Simulation summary

With DFT (PBEsol), we obtain for the Bi2Pb2RbCs(010) surface (space group Imm2) (thickness t = 10.5 Å) an ionization energy of 3.45 eV. With DFT (PBEsol), we obtain for an Ag substitutional on Rh (Ag_Rh) in InCu2Rh (space group P4/mmm) (1/8 substitution) a density of states within about 0.4 eV of the Fermi level of 0.297 states/eV per atom. Calculations on Ni5CoFe2 (space group Cmmm) with MEAM (force field) yield a shear modulus (Hill average) of 92.24 GPa, a Young's modulus (Hill average) of 238.5 GPa, a highest zone-centre vibration of the computed cell of 305.9 cm⁻¹, an energy of mixing from Co3Ni5 and Fe3Ni5 in the Cmmm structure of -35.77 meV/atom, a Poisson's ratio (Hill average) of 0.293 and a longitudinal speed of sound in a polycrystal of 6.061 km/s. Calculations on the (001) surface of lanthanum orthovanadate (LaVO4) (space group I4_1/a) (thickness t = 14.8 Å) with WC yield a calculated band gap of 3.02 eV. Experimentally, bulk LaVO4 (monoclinic monazite, P21/c) has a band gap of 3.5 eV (powder).